Tm2Cr3SnGe4 (thulium chromium tin germanide) (#15) | PBE | cell parameter a 11.32 Å | unit cell dimension b 12.92 Å | cell parameter along the c axis 5.781 Å | conventional-cell β 119.6 deg
L10 NiFe (#123), biaxially strained by +1% in the (110) plane | PBE | net spin moment 1.57 Bohr magnetons per atom; vs expt.: unstrained NiFe (alloy, Fm-3m): saturation moment per atom = 1.64 μB (magnetic induction)
In3Ga2AlN6 (indium gallium aluminum nitride) (#8) | PBE | average electron effective mass 0.09 m_0
Pd-Fe-Pt-Ni compound PdFe2Pt4Ni5 (#25) | r2SCAN | net spin moment 1.00 Bohr magnetons per atom
InAgO (indium silver oxide) (#123) | PBEsol | D_calc 7.776 g/cm^3 | avg. NN distance rNN 2.270 Å | cell parameter a 3.402 Å | cell parameter along the c axis 4.403 Å | mean Ag-site bond distance (CN = 4) 2.406 Å
Ir-Mn compound IrMn (#221) | PBEsol | net spin moment 1.96 Bohr magnetons per atom
δ-AuSn | PBEsol | electronic DOS in a window of about ±0.2 eV centered on the Fermi energy 0.326 states/eV per atom | average electron speed at the Fermi level 11.50 10⁵ m/s | arithmetic mean of the Voigt and Reuss shear moduli 23.68 GPa | Young's modulus (Voigt–Reuss–Hill average) 65.36 GPa | C11 111.5 GPa | C12 83.84 GPa; vs expt.: Young's modulus = 87 GPa (δ, bulk specimen, nanoindentation)
Cu4Zn4AsP3 (P-43m), +1.5% biaxial strain in the (001) plane | PBE | electronic DOS in a window of about ±0.4 eV centered on the Fermi energy 0.096 states/eV per atom | mean in-plane stress (negative in compression) 1.158 GPa
Sn2SSe (Amm2), -1.5% biaxial strain in the (001) plane | rev-vdW-DF2 | volume 24.9 Å³ per atom
Ba2GaFeO4F2 (#139) | LDA | volume 12.5 Å³ per atom
Pb2HgSe3 (lead mercury selenide) (#164) | SCAN (remark: doubtful: it includes the strain energy of another functional's geometry) | formation enthalpy -0.15 eV atom⁻¹
alumotantite (AlTaO4), uniaxial [010] strain of +1% | PBE | harmonic mean of the directional hole effective masses 1.464 m_0
La2O2Te (I4/mmm) | WC | calculated bandgap energy 1.97 eV
half-Heusler ScNiSb | PBE (remark: without LO-TO splitting) | highest-frequency Γ mode without LO–TO splitting 235 1/cm
NaLiCo2O4 (sodium lithium cobalt oxide) (#25), uniaxial [001] strain of -0.8% | PBE (remark: doubtful) | electronic DOS in a window of about ±0.2 eV centered on the Fermi energy 0.404 states/eV per atom
HfVS4 (hafnium vanadium sulfide) (#187) | PBE+D3(BJ) | formation enthalpy -1.16 eV atom⁻¹